Computed values

## monoclinic copper niobium oxide CuNb3O8 (P21/c)
PBE0 results
volume per atom: 11.8 Å^3/atom
lab value: volume 11.67 Å³/atom (diffraction)

## cubic MnRbF3
r2SCAN+D3 results
volume per atom: 15.0 Å^3/atom

## tetragonal ruthenium oxide RuO2 (P42/mnm)
optB86b-vdW results
volume per atom: 10.5 Å^3/atom
lab value: volume 10.45 Å³/atom (diffraction)

## tetragonal Heusler SnFeRh2
r2SCAN0 results
volume per atom: 14.7 Å^3/atom